DFT results

Crystal; Symmetry; System; Method; Remark; Result; lab value
ordered InP0.4As0.6; R3m; -; GFN1-xTB (tight binding); -; atomic volume 27.4 Å³/atom; -
strontium zinc oxide; Pnma; -; DFT (PBEsol); doubtful: this method may have relaxed the cell to another structure than the given one; harmonic mean of the directional hole effective masses 1.662 m₀; -
LiVSe2; R-3m; under an applied pressure of 2 GPa; DFT (PBEsol); -; "DOS at the Fermi level 1.410 states/eV per atom; average Fermi velocity 0.876 10⁵ m/s; near-EF spin polarization 99.95 %; maximum atom-resolved spin moment 1.826 Bohr magnetons"; -
NaScZr2O6; I-42m; -; SevenNet-l3i5 (machine-learned potential); -; lowest Γ-point phonon frequency excluding acoustic modes (imaginary reported as negative) -225.5 cm^-1; -
hcp Pd; P63/mmc; -; DFT (PBE); -; atomic volume 15.6 Å³/atom; Pd (Fm-3m): volume = 14.71 Å³/atom (diffraction)
yttrium orthoaluminate; Imma; -; DFT (PBE); -; heat of formation -3.27 eV atom⁻¹; YAlO3 (perovskite, Pnma): formation enthalpy = -1813.4 kJ/mol (298 K)
YIn3O6; R3; -; DFT (PBE); -; "theoretical density 6.442 g cm⁻³; avg. NN distance rNN 2.166 Å; a-axis lattice constant 5.628 Å; cell length c 14.93 Å; average nearest-neighbor distance at the 6-coordinate In site 2.228 Å"; -
Sr2HfNbO6; P4/mmm; -; MACE-MPA-0 (machine-learned potential); -; incompressibility 160 GPa; -
MnFeGaAs; P21; +1.5% biaxial strain parallel to (010); DFT (PBEsol); -; atomic volume 12.8 Å³/atom; -
MgCoO2; R-3m; at 6 GPa; rigid-ion Morse (force field); -; atomic volume 9.2 Å³/atom; -
Ge4Se3Te; Pm; -1.2% biaxial strain in the (001) plane; GW (G₀W₀@PBE); -; calculated lowest direct band-gap energy E_dir 1.043 eV; -
H4CuO2Cl2; C2/m; -; DFT (PBEsol); "not the ground state; doubtful"; maximum atom-resolved spin moment 0.606 Bohr magnetons; -
LiAgNi2O4; P2/m; -; SCAN; -; "density of electronic states g(E) within roughly 0.2 eV on either side of the Fermi level 0.292 states/eV per atom; near-EF spin polarization 99.97 %; maximum atom-resolved spin moment 1.429 Bohr magnetons"; -
ordered In0.5Ga0.5As; P-4m2; in the InGaP2 lattice; DFT (PBEsol); -; "elastic modulus C33 131.5 GPa; elastic modulus C44 40.44 GPa"; -
ordered AlAs0.5Sb0.5; R3m; -; PBE+D3; without LO-TO splitting; maximum zone-center phonon frequency (no LO-TO splitting) 356 cm^-1; -
FePO4; Cmcm; spins ferromagnetic; hybrid DFT (HSE06); -; magnetic moment 0.83 μB/atom; -
lead hafnate; P4mm; -; optB88-vdW; -; atomic volume 14.5 Å³/atom; PbHfO3 (Pbam): volume = 14.12 Å³/atom (diffraction)
ordered SnS0.2Se0.2Te0.6; I4mm; +3% biaxial strain in (110), no Poisson relaxation; CHGNet 0.3.0 (machine-learned potential); -; "E(ε) − E(0) 7.615 meV/atom; average in-plane normal stress (+ tensile, − compressive) 1.103 GPa"; -
β-tin Si; I41/amd; +1.2% uniaxial strain along [110]; DFT (PBE); -; atomic volume 15.3 Å³/atom; unstrained Si (Fd-3m): volume = 20.02 Å³/atom (300 K, diffraction)
AuScHf2O6; Pmm2; -; DFT (LDA); -; harmonic mean of the directional hole effective masses 1.872 m₀; -
Al2NP; P3m1; -; rVV10; -; heat of formation -0.76 eV atom⁻¹; -
ordered In0.4Ga0.2Al0.4P; R3m; under uniaxial strain of +3.6% in the [1-100] direction, other dimensions fixed; hybrid DFT (HSE06); -; calculated lowest direct band-gap energy E_dir 1.695 eV; -
ordered Ba1.5Sr1.5SnS; P-4m2; -; DFT (PBEsol); -; heat of formation -1.04 eV atom⁻¹; -
ordered Ge0.5Si0.5O2; P21; +1.6% biaxial strain in (001), no Poisson relaxation; DFT (PBEsol); -; "E(ε) − E(0) 0.506 meV/atom; average in-plane normal stress (+ tensile, − compressive) 0.716 GPa"; -
Sn3PbO4; -; two-dimensional structure, uniaxial strain of +1.6% in the sheet plane, transverse to the shortest primitive vector; HSE06@PBE; doubtful; ionization potential (IP) 6.03 eV; -
zirconium tetraiodide; P2/c; under uniaxial strain of +2.4% in the [100] direction, other dimensions fixed; PET-OMAD-S+D3(BJ) (machine-learned potential); -; "E(ε) − E(0) 1.904 meV/atom; uniaxial tensile stress (negative in compression) 0.684 GPa"; -
PbSiGe2; P3m1; -; PET-OMAD-S (machine-learned potential); -; "isotropic shear modulus μ (Hill approximation) 22.17 GPa; polycrystalline Young's modulus (Hill) 58.49 GPa; elastic modulus C11 86.60 GPa; elastic modulus C12 37.20 GPa; elastic modulus C13 34.93 GPa; elastic modulus C33 98.80 GPa"; -
Au2AgSn; P-6m2; +1.6% biaxial strain parallel to (0001); DFT (r2SCAN); -; atomic volume 22.0 Å³/atom; -
InAuSb2; R3m; -; DFT (PBE); without LO-TO splitting; maximum zone-center phonon frequency (no LO-TO splitting) 154 cm^-1; -
GeBi2Te4; -; sheet, +1% uniaxial strain along a shortest lattice vector; DFT (r2SCAN); doubtful; electron affinity χ 4.24 eV; -
KPdIn; F-43m; under an applied pressure of 3 GPa; DFT (PBE); -; density of electronic states g(E) within roughly 0.2 eV on either side of the Fermi level 0.512 states/eV per atom; -
tin dioxide; P3221; -; GW (G₀W₀@PBEsol); -; calculated band gap 3.31 eV; SnO2 (P42/mnm): band gap = 3.6 eV (300 K, optical)